First-principles data

* trigonal Ti3Pt2NiGe3 (P3m1), v_Ge^{0} defect (next to 4 Pt), 36 atoms/cell: mTASK calculated largest gap near EF 0.283 eV, calculated electronic gap between occupied and empty levels 0.000 eV
* tetragonal FrLiMgTe2 (I-4m2): DD-r2SCANH calculated largest gap near EF 3.955 eV, calculated electronic gap between occupied and empty levels 3.955 eV
* triclinic MgBi4O8 (P-1), N_O defect (next to 3 Bi), 1 in every 16 substituted: HSE06 hybrid DFT (remark: doubtful) calculated largest gap near EF 0.875 eV
* monoclinic Ga2Se2Te (Cc), Te_Ga^{0} defect (next to 3 Se and 1 Te), 40 atoms/cell: HSE06 hybrid DFT (remark: doubtful) calculated largest gap near EF 0.826 eV
* monoclinic Sr2ScBiO6 (P21/c): HSE06 hybrid DFT calculated largest gap near EF 3.873 eV, calculated electronic gap between occupied and empty levels 3.873 eV
* CaSnN2 (R-3m): r2SCAN+D3(BJ) calculated largest gap near EF 2.132 eV, calculated electronic gap between occupied and empty levels 2.132 eV [lab value: band gap 2.3 eV (UV-vis diffuse reflectance)]
* CaGeO3 perovskite (Pnma), B_Ge defect, 1 in every 8 substituted: r2SCAN meta-GGA calculated largest gap near EF 1.413 eV, calculated electronic gap between occupied and empty levels 1.413 eV
* rhombohedral Mg2Cd3S5 (R3m), Cu_Mg defect (site 1 of 2), 1 in every 8 substituted: PBEsol+D3(BJ) calculated largest gap near EF 1.278 eV, calculated electronic gap between occupied and empty levels 0.000 eV
* CuInSiSe4 (I-4), neutral In-on-Cu antisite, 35-atom cell: HSE06 hybrid DFT calculated largest gap near EF 1.232 eV, calculated electronic gap between occupied and empty levels 1.098 eV
* rhombohedral InGaZnO4 (R3m), S_i^{0} defect, 28 atoms/cell: GGA-PBEsol calculated largest gap near EF 0.705 eV, calculated electronic gap between occupied and empty levels 0.705 eV [lab value: undoped InGaZnO4 (R-3m): band gap 3.5 eV (single crystal)]
* CrVP2O8F2 (P-1): HSE06 hybrid DFT calculated largest gap near EF 1.844 eV, calculated electronic gap between occupied and empty levels 1.844 eV, max. atomic spin moment ms 2.580 μB
* Li2EuGeS4 (I-42m): HSE06 hybrid DFT calculated largest gap near EF 2.139 eV, calculated electronic gap between occupied and empty levels 2.139 eV, max. atomic spin moment ms 6.956 μB [lab value: band gap 2.54 eV]